Computed values

1. Ta<sub>2</sub>PdAuAl<sub>2</sub> (C2/m): r2SCAN meta-GGA (remark: without LO-TO splitting) ω<sub>max</sub>(Γ) 489 cm⁻¹
2. AlSb (P4<sub>2</sub>/mnm): HSE06 hybrid DFT average volume per atom 30.9 Å^3/atom; vs observed: AlSb (F-43m): volume 28.86 Å³/atom (diffraction)